Computed values

| Crystal | Symmetry | System | Functional | Theoretical VBM–CBM gap [eV] | measured |
|---|---|---|---|---|---|
| Mn2Ir5Rh5 | Pmmm | +1.5% shear strain between [010] and [100] | PBEsol | 0.0 | - |
| ordered Mg₀.₅Zn₀.₅S₀.₅Te₀.₂₅Se₀.₂₅ | Pm | - | HSE06 | 2.1 | - |
| Ni8Zn | I4/mmm | - | HSE06 | 0.0 | - |
| AlMn | P4/mmm | -2.25% uniaxial strain along [001], other dimensions held | PBEsol+SOC | 0.0 | - |
| Mo₅Nb₂ | I4/mmm | +0.8% uniaxial strain along [110] | SG4 | 0.0 | - |
| TaTiAlO₆ | P4₂nm | - | HSE06 | 3.6 | - |
| Zn₂MgO₃ | P3̄m1 | +1.6% biaxial strain in the (0001) plane, other dimensions held | DD-r2SCANH | 4.0 | Zn2MgO3 (alloy, P63mc): band gap = 3.99 eV (film, optical transmission) |
| ilmenite-type MgGeO3 | R-3 | -0.5% uniaxial strain along [1-100] | PBEsol | 3.9 | unstrained MgGeO3 (Pbca): optical gap = 5.68 eV (polycrystal, 295 K, diffuse reflectance) |